In experiments on unstrained Mn2SrAs2 (trigonal CaAl2Si2-type, P-3m1), the ordered moment is 3.6 μB (for Mn, neutron diffraction). GGA-PBE gives Mn2SrAs2 (P-3m1, No. 164) (+0.8% biaxial strain in the (0001) plane) a largest spin moment on one atom of 3.623 μB, an energy relative to the unstrained cell of 0.574 meV/atom and a mean in-plane stress, positive in tension of 0.835 GPa. PBE+U predicts that MnBa2As2O9 (P2_1/m, No. 11) has a largest spin moment on one atom of 3.090 μB. GGA-PBE gives MnZr2As2 (P6_3/mmc, No. 194) a largest spin moment on one atom of 1.000 μB. PBE+U gives V2HgPt2O8 (Fddd, No. 70) a largest spin moment on one atom of 0.000 μB. HSE gives V2WMoS8 (P-6m2) a largest spin moment on one atom of 0.986 μB. GGA-PBE gives VMnAs2Br2 (Pm, No. 6) (at 0.5 GPa) a largest spin moment on one atom of 2.872 μB. Experimentally, unstrained MnLiAs (tetragonal, antiferromagnetic, P4/nmm) has an ordered moment of 3.72 μB (for Mn, 1.6 K, neutron powder diffraction). DFT-LDA predicts that MnLiAs (P4/nmm, No. 129) (+1% biaxial strain in the (001) plane, other dimensions held) has a largest spin moment on one atom of 3.264 μB. Measurements on MnLi2O3 (C2/m) find an ordered moment of 2.29 μB (for Mn, roughly, at 10 K, by neutron diffraction, on a single crystal). r²SCAN predicts that monoclinic MnLi2O3 has a largest spin moment on one atom of 2.729 μB. Measurements on unstrained NiPS3 (monoclinic layered honeycomb, C2/m) find an ordered moment of 1.05 μB (for Ni, quoted from earlier experiment). SCAN predicts that NiPS3 (nickel phosphorus trisulfide) (C2/m, No. 12) (+1% biaxial strain in the (001) plane) has a largest spin moment on one atom of 1.384 μB. GGA-PBE gives NiZr5Sb9 (P4/n, No. 85) a largest spin moment on one atom of 0.000 μB. PBE+U predicts that MnAs2O6 (P-31m, No. 162) (-2.4% uniaxial strain along [11-20]) has a largest spin moment on one atom of 4.554 μB. r²SCAN predicts that VBiSr2O6 (I4mm, No. 107) has a largest spin moment on one atom of 0.000 μB. PBE+U predicts that Bi4ZrGd (Pnnm, No. 58) has a largest spin moment on one atom of 6.940 μB. r²SCAN predicts that FeMgO2 (Pmmm, No. 47) (+1% biaxial strain in the (001) plane, other dimensions held) has a largest spin moment on one atom of 3.531 μB. GGA-PBE gives antifluorite potassium hexabromorhenate (Fm-3m, No. 225) (+2.4% biaxial strain in the (001) plane) (remark: not the ground state) a largest spin moment on one atom of 2.352 μB, an energy relative to the unstrained cell of 1.544 meV/atom and a mean in-plane stress, positive in tension of 0.318 GPa. GGA-PBE gives Mn4Ba3Si16 (I4/mmm, No. 139) a largest spin moment on one atom of 1.650 μB.